[PET-OMat-S+D3(BJ) (machine-learned potential)] TiO2 in Fd-3m: volume = 24.6 Å³ per atom; vs measured: TiO2 (P42/mnm): volume 10.41 Å³/atom (diffraction)
[DFT-PBEsol] In3Li5O4 in Pm: volume = 14.3 Å³ per atom
[DFT (LDA)] FeCoPtNi in Pmmm: volume = 11.6 Å³ per atom
[PET-MAD-S 1.6+D3(BJ) (machine-learned potential)] ordered W0.5Mo0.5S2 in P-6m2, +2% uniaxial strain parallel to [1-100]: volume = 18.1 Å³ per atom
[PET-MAD-S 1.6+D3(BJ) (machine-learned potential)] NaCl-type BaO, under an applied pressure of 2 GPa: volume = 20.5 Å³ per atom
[DFT-PBEsol] ordered Hf0.5Zr0.5SiO4 in Amm2: volume = 11.2 Å³ per atom
[vdW-DF-cx] AuCuSn8 in C222: volume = 25.0 Å³ per atom
[Tersoff (force field)] ordered Ge0.25Si0.75 in C2/m, +1.5% uniaxial strain parallel to [100]: volume = 20.8 Å³ per atom
[r2SCAN+rVV10] MoRu2Al in Fm-3m, at 6 GPa: volume = 13.7 Å³ per atom
[DFT-PBEsol] CuAlMo2Se8 in P2: volume = 19.7 Å³ per atom
[CHGNet 0.3.0 (machine-learned potential)] WTiO4 in Cmmm, biaxially strained by +3% in the (010) plane (remark: doubtful: it relaxed to a cell whose proportions differ from the given one's by over 8%): volume = 12.0 Å³ per atom
[MACE-MPA-0 (machine-learned potential)] YPb3 in Pm-3m: volume = 29.1 Å³ per atom; vs measured: volume 28.05 Å³/atom (diffraction)